First-principles data

Within evGW0 from PBE, BiNbO₄ (space group I4₁/a) is found to have a smallest direct gap from eigenvalue self-consistent GW0 of 4.57 eV. When BiNbO4 (P-1) is measured, the band gap is 3.36 eV (powder, diffuse reflectance). ZnAl₂O₄ spinel was studied in evGW0 from r2SCAN, where its smallest direct gap from eigenvalue self-consistent GW0 equals 7.61 eV.